## chalcopyrite silver indium sulfide (space group I-42d, no. 122)
MS2 results
formation energy: -0.39 eV per atom

## reedmergnerite (NaSi3BO8)
r²SCAN+D4, Reuss's bound, as under hydrostatic pressure results
bulk modulus: 72 GPa
observed: bulk modulus = 68.7 GPa (triclinic feldspar, B ordered in T1o, high-pressure powder X-ray diffraction)

## rock-salt vanadium monoxide
vdW-DF2 results
volume: 10.3 Å³ per atom
observed: volume = 8.74 Å³/atom (diffraction)

## mullite-type Ga4Bi2O9
vdW-DF3-opt2 results
lattice constant a: 7.944 Å
lattice constant b: 8.384 Å
lattice constant c: 5.954 Å
observed: a = 7.934, b = 8.301, c = 5.903 Å (four-circle X-ray diffraction, on the paper's own axes)

## A15 AuTi3
revPBE results
lattice constant a: 5.141 Å
observed: a = 5.089 Å (A15)

## ammonium dihydrogen arsenate (space group I-42d, no. 122)
revTPSS results
volume: 9.9 Å³ per atom
observed: volume = 9.53 Å³/atom (diffraction)

## B1 potassium fluoride
HSE06+D3 results
remark: without LO-TO splitting
highest zone-center phonon frequency: 202 cm⁻¹
observed: highest zone-centre phonon = 185.8 cm⁻¹

## cubic magnesium germanide
HSE results
theoretical least direct gap: 1.70 eV
observed: smallest direct gap = 1.64 eV

## K2CeP2O8 (space group I41/amd, no. 141)
GGA-PBE results
formation energy: -2.58 eV per atom

## B27 titanium monosilicide
PET-MAD (a learned potential that was trained on r²SCAN), at its own relaxed structure and not DFT's results
formation energy: -0.80 eV per atom
observed: formation enthalpy = -39.2 kcal/mol, or -0.85 eV/atom (298 K)

## skutterudite cobalt triarsenide
RPBE results
volume: 18.0 Å³ per atom
observed: volume = 17.20 Å³/atom (diffraction)

## orthorhombic chromium monoboride
r²SCAN results
formation energy: -0.42 eV per atom
observed: formation enthalpy = -78.9 kJ/mol (orthorhombic, 298 K)